Computed values

Within DFT-HSE06, Zn2HfMg (space group Fm-3m) is found to have a DOS near E_F (about ±0.2 eV) of 0.250 states/eV per atom, an average electron speed at the Fermi level of 7.048 10⁵ m/s, a G_VRH of 51.99 GPa, an aggregate Young's modulus Y (VRH) of 129.8 GPa, an elastic modulus C11 of 131.5 GPa and an elastic modulus C12 of 63.21 GPa.
Within DFT-PBEsol, Sn5Sr (space group P6/mmm) (remark: without LO-TO splitting) is found to have a highest-frequency Γ mode without LO–TO splitting of 152 1/cm.
Within HSEsol, Cu2Nb (space group I4/mmm) (in the unit cell of NbPt2) is found to have a min. optical phonon freq. at Γ (imag. as negative) of 141.1 1/cm.
GaAl3P3Sb (space group Pmm2) was studied in PET-OMAD-S (machine-learned potential), where its bulk modulus B_0 equals 72 GPa.
Within r²SCAN+rVV10, Al2Cu (space group P2_1/m) is found to have a mean atomic volume of 14.1 Å³/atom. Experimentally, Al2Cu (I4/mcm) has a volume of 14.96 Å³/atom (diffraction).
Within DFT-HSE06, beta-NaFeO2-type MgSiN2 (under uniaxial strain of +1.2% in the [100] direction) is found to have a calculated energy gap of 5.46 eV. Experimentally, unstrained MgSiN2 (Pna21) has a band gap of 5.6 eV (X-ray emission and absorption).
Within DFT-PBEsol, In2TlKF4 (space group Pm) is found to have a bulk modulus B_0 of 22 GPa.
Within DFT-HSE06, Au3RbTe2 (space group P-3m1) (remark: without LO-TO splitting) is found to have a highest-frequency Γ mode without LO–TO splitting of 202 1/cm.
RhAsSe (space group P2_13) was studied in DFT-HSE06, where its calculated energy gap equals 1.56 eV.
Ag2CuSbS4 (space group I-4) was studied in PET-OMAD-S (machine-learned potential), where its formation enthalpy equals -0.16 eV/atom.
Pb2RuCaO6 (space group R-3) was studied in DFT-HSE06, where its calculated energy gap equals 0.00 eV.
LaCaAsTe (space group R3m) (in the unit cell of CaLaAsSe) was studied in DFT-PBEsol (remark: doubtful), where its total (electronic + ionic) dielectric constant equals 19.3.